As measured, unstrained PtSe2 (P-3m1) has a volume of 20.18 Å³/atom (diffraction). Calculations on CdI2-type PtSe2 (-0.75% (0001) biaxial strain) with PBE+D3(BJ) yield a volume of 19.7 Å³/atom.